DFT results

We ran r²SCAN on As32Be16Ge8Sn7V in P-4 and found that its mean atomic volume is 21 A^3/atom.

When BaFe4O7 in P63/m is calculated with r²SCAN, the mean atomic volume is 13 A^3/atom. As measured, it has a volume of 13.27 Å³/atom (diffraction).

We ran GGA-PBEsol on Al4C4Zr in P-3m1 and found that its mean atomic volume is 12 A^3/atom.

When C15 LaOs2 is calculated with r2SCAN+rVV10, the mean atomic volume is 19 A^3/atom. In the lab, it shows a volume of 19.29 Å³/atom (diffraction).